Calculated properties

MoPt2Se5Te (Cm)
functional: DFT-HSE06
remark: doubtful: it includes the strain energy of another functional's geometry
formation energy: -0.37 eV per atom

TiCoNi2 (P4/mmm)
functional: DFT (LDA)
density of states within about 0.2 eV of the Fermi level: 1.109 states/eV per atom
mean Fermi velocity: 1.844 10⁵ m/s
spin polarisation near the Fermi level: -7.84 %
largest spin moment on one atom: 0.108 μB

Au3Al (Immm)
functional: DFT-PBEsol
reflectance at 589 nm: 68.63 %
refractive index at 589 nm: 2.063
extinction coefficient at 589 nm: 4.114
extinction coefficient at 193 nm: 1.728

SrHfSe₃ (No. 38)
functional: WC
remark: doubtful: it includes the strain energy of another functional's geometry
formation energy: -1.54 eV per atom

ScHfAs (No. 129)
functional: DFT-HSE06
remark: doubtful: it includes the strain energy of another functional's geometry
formation energy: -0.99 eV per atom

H8N2ClF (F-43m), at 5 GPa
functional: WC
calculated smallest direct gap: 6.072 eV

Ir₃Se₄ (No. 166)
functional: r2SCAN+rVV10
volume: 20.0 Å³ per atom

UNi₂Ge₂ (No. 139)
functional: SCAN+rVV10
density of states within about 0.4 eV of the Fermi level: 1.604 states/eV per atom
largest spin moment on one atom: 2.198 μB

Ag₈In₃Sn (No. 160), +3% uniaxial strain along [0001]
functional: DFT-PBEsol
volume: 19.7 Å³ per atom

vacancy-ordered double perovskite Cs₂PtCl₆ (No. 225)
functional: DFT-HSE06
calculated band gap: 3.46 eV
lab value: optical gap = 2.16 eV (powder)

α-AgGaO2 (R-3m), -0.8% uniaxial strain along [0001]
functional: LAK
electron effective mass: 0.34 electron masses

Mo₂Ru₇Co₃ (No. 6)
functional: DFT-r2SCAN
formation energy: 0.09 eV per atom

simple cubic BaBiO₃, at 2 GPa
functional: DFT-r2SCAN
bulk modulus: 131 GPa
lab value: BaBiO3 (C2/m): bulk modulus = 157 GPa (high-pressure X-ray diffraction)

Ag₄SnSiS₆ (No. 8), +1.5% shear strain between [100] and [010]
functional: DFT-r2SCAN
calculated band gap: 0.31 eV

NdGaO₃ (No. 62)
functional: PBE0
magnetic moment: 0.60 μB per atom

NaCdI3 (R-3), -1% biaxial strain in the (0001) plane
functional: DFT-r2SCAN
electron effective mass: 0.32 electron masses

Zr₂C (No. 164)
functional: DFT-r2SCAN
formation energy: -0.73 eV per atom

Pb₂SnHgTe₄ (No. 10)
functional: DFT-r2SCAN
mean distance from the Te site to its 6 nearest neighbours: 3.193 Å

NaCl₃ (No. 166), +1% uniaxial strain along [1-100], other dimensions held
functional: DFT-PBEsol
electron effective mass: 0.73 electron masses

MnCrF6 (R-3)
functional: PET-OMat-S (machine-learned potential)
lowest optical phonon at the zone centre (negative if imaginary): -455.7 cm⁻¹

Cr₃GaTiSe₈ (No. 160), spins parallel
functional: MGGAC
magnetic moment: 0.69 μB per atom

Zn2SnSiW2O12 (P-3)
functional: GW (G0W0 from r2SCAN)
calculated band gap: 3.92 eV

SrAg2SnSe4 (I-42m)
functional: DFT-PBEsol
lowest optical phonon at the zone centre (negative if imaginary): -35.09 cm⁻¹

LiAg₂TaSe₄ (No. 82)
functional: DFT-r2SCAN
volume: 26.0 Å³ per atom

MgCdSnPbS₄ (No. 82)
functional: DFT-r2SCAN
hole mass (harmonic mean over directions): 0.765 m_e

A15 Nb₃Al, at 1.5 GPa
functional: PET-OMAD-S (machine-learned potential)
volume: 16.9 Å³ per atom

Sr₄Au₆AlGa (No. 42)
functional: DFT-r2SCAN
volume: 25.4 Å³ per atom

B2 PtAl (No. 221)
functional: vdW-DF2
density of states within about 0.2 eV of the Fermi level: 0.344 states/eV per atom
mean Fermi velocity: 9.695 10⁵ m/s

MnGa₂SbO₈ (No. 65)
functional: DFT (LDA)
density of states within about 0.4 eV of the Fermi level: 0.268 states/eV per atom
spin polarisation near the Fermi level: 64.25 %
largest spin moment on one atom: 2.046 μB

Ta₂WPtSe₈ (No. 187)
functional: DFT (LDA)
remark: doubtful: it includes the strain energy of another functional's geometry
formation energy: -0.54 eV per atom

Pt₅Ag₃ (No. 38)
functional: rev-vdW-DF2
remark: doubtful: it includes the strain energy of another functional's geometry
formation energy: 0.00 eV per atom

SrCa₃O₁₂ (No. 5)
functional: mBJ
remark: doubtful
electron effective mass: 1.87 electron masses